Computed values

Crystal	Space group	System	Theory	Remark	Cell volume per atom [A^3/atom]	measured
NbSbZr	I4/mmm, No. 139	biaxial ε∥ = -2%, (100) plane	PET-MAD-S 1.6 (machine-learned potential)	-	21.0	-
HfAgSn2	P4/mmm	-	r²SCAN	-	21.2	-
W3Cr	Fm-3m	-	SevenNet-l3i5 (machine-learned potential)	-	15.0	-
CdHg3SSeTe2	Cm, No. 8	-	vdW-DF2	-	35.9	-
AlB2N3	Imm2	-	SG4	-	7.2	-
C6Hf2MoTa3	P-3m1, No. 164	-	PBEsol	-	11.2	-
BaS3Sn2	I4/mmm, No. 139	-	HSE06	-	27.8	BaS3Sn2 (P21/m): volume 26.70 Å³/atom (diffraction)
PbSe2	I4/mcm	+1.5% biaxial strain in the (001) plane	LDA	-	25.8	-
NbP2Si2Ta	P4mm, No. 99	-	r²SCAN	-	15.1	-
NbAu3	P4/mmm	-	HSE06	-	17.4	-
AgGeSn	F-43m, No. 216	-	SOGGA	-	22.0	-
Ca2PdSn3	Cm	-	r²SCAN	-	25.4	-
In2PTe	P4/mmm	-	PET-OMAD-S (machine-learned potential)	-	24.8	-
TiZr2Ru	I4/mmm	-	r²SCAN+SOC	-	18.7	-
Li7O6Ta	R3, No. 146	biaxial ε∥ = -1.2%, (0001) plane	PBEsol	-	9.0	-
Al2EuNiZn	Fmm2, No. 42	-	HSE06	-	19.1	-
CdMg2Te4Zn	P-4m2, No. 115	-	PET-OMAD-S (machine-learned potential)	-	32.2	-
VNb3CN3	P3m1	-	LDA	-	10.3	-
Al3Mo	P6_3/mmc, No. 194	-	HSE06	-	14.9	Al3Mo (Cm): volume 15.11 Å³/atom (diffraction)
Al4MoNbTi2	Pmmm, No. 47	-	r²SCAN	-	15.9	-
Hf6C	P-31m	-	BEEF-vdW	-	20.2	-
BeO	Fm-3m, No. 225	-	PET-OMAD-S (machine-learned potential)	-	5.9	BeO (P63mc): volume 6.90 Å³/atom (diffraction)
CHfN3Zr3	Pmm2, No. 25	-	vdW-DF	-	12.6	-
AsCd2P3Sn2	C2, No. 5	-	r²SCAN	-	26.2	-
Ag2Ga2STe3	C2, No. 5	-	PET-OMAD-S+D3(BJ) (machine-learned potential)	-	26.0	-
AlIn2O6Sc	R-3, No. 148	-	PET-OMat-S (machine-learned potential)	-	11.6	-
AlV	Cmmm, No. 65	-	LDA	-	13.5	-
BiBr2I4K2Tl	P1, No. 1	-	PBEsol+D3(BJ)	doubtful: it relaxed to a cell whose proportions differ from the given one's by over 8%	39.7	-
MoPt3	Pmmm	-	PET-OMat-S (machine-learned potential)	-	15.4	-
Al3As4N2Sb3	P3m1, No. 156	-	N12	-	21.8	-
Cd5HgSe4Te2	P3m1, No. 156	uniaxially strained by +4.5% along [11-20]	LDA	-	29.5	-
AuRhS2	R-3m	-	PBEsol	-	18.5	-